Compound, Space group, Case, measured, Method, Remark, Result
Ta2CN, "P4/mmm, no. 123", (210)-oriented surface, -, r2SCAN, -, surface energy 1.9 J/m2
CdGa3SnP5, "P1, no. 1", (10-1)-oriented surface, -, r²SCAN+rVV10, -, surface energy 1.1 J/m2
gallium antimonate, "Cmmm, no. 65", -, -, HSE06, -, calculated band gap 3.2 eV
WC-type tungsten mononitride, -, -, -, r2SCAN, -, magnetic moment 0.0 μB/atom
Ba3ThTl2Sn6, "P-3m1, no. 164", -, -, vdW-DF-cx, -, formation energy -0.5 eV/atom
PdTe3, "R-3m, no. 166", -, -, vdW-DF3-opt2, -, volume 26 Å³/atom
Cu3Mo3AsS3, "R-3, no. 148", -, -, HSE06, -, calculated least direct gap 1.62 eV
La4MgRu, "F-43m, no. 216", -, -, "r²SCAN, for the best-conducting or the mean polarisation", -, energy of the lowest plasmon for the best-conducting or the mean polarisation 10.19 eV
aluminium oxide hydroxide, "Pmn21, no. 31", -, "bulk modulus = 152 GPa (powder, static compression)", r2SCAN, -, bulk modulus 172 GPa
KV4O10F, "Cmc21, no. 36", -, -, HSE06, -, calculated least direct gap 3.02 eV
Zn2Al2SnAs4Se, I-4m2, (001) surface, -, r2SCAN, -, surface energy 0.6 J/m2
La3Ni3Si7, "Amm2, no. 38", "(110)-oriented surface, no spin", -, r2SCAN, -, surface energy 1.4 J/m2
molybdenum monoboride, "P21/m, no. 11", (10-1)-oriented surface, -, r2SCAN, -, work function 4.7 eV
Tb4YN3, R-3m, -, -, r2SCAN, 4f moments left out, largest atomic moment 0.25 μB; lead of parallel spins over the best other order -8.5 meV per magnetic atom
YAl2N3, "Cmc21, no. 36", -, -, r2SCAN, -, density 4.12 g/cm³; energy above competing phases 99 meV/atom; cohesive energy 5.92 eV/atom
ZrNb2C3, "P4/nmm, no. 129", (111)-oriented surface, -, r2SCAN, -, surface energy 1.8 J/m2
bismuthyl fluoride, "Pbcm, no. 57", -, BiOF (P4/nmm): band gap = 3.4 eV, HSE06, -, calculated band gap 4.4 eV
Co2MnSn, "Fm-3m, no. 225", -, -, r2SCAN, -, shear modulus 92 GPa; Young's modulus 235 GPa
CaAl4Ti5N10, "P3m1, no. 156", spin-orbit: if heavy, -, r²SCAN with the coupling to phonons, -, "Sommerfeld coefficient γ in r2SCAN, with any correction for spin-orbit coupling 24.11 mJ/(mol K²)"
LaCuO3, "Pnma, no. 62", -, -, r²SCAN+U, -, bulk modulus 93 GPa
Pd5Si3, "Amm2, no. 38", (100)-oriented surface, -, r2SCAN, -, surface energy 1.4 J/m2
MnScGaS4, "Pnma, no. 62", -, -, time-dependent r²SCAN, -, main peak of electron energy loss by TDDFT 19.3 eV
Ge2SeS, Pmc21, -, -, r2SCAN, -, "density-of-states mass of the electrons 0.73 mₑ; density-of-states mass of the holes 1.18 mₑ; electrons' least distance to the next band, among the states near their edge 1.17 eV; electron mass in the lightest direction 0.09 mₑ; electron mass in the heaviest direction 2.13 mₑ; distance from the electrons' edge to the other spin's 0.00 eV"
K2LiVO4, "P21, no. 4", -, -, r2SCAN, -, formation energy -2.4 eV/atom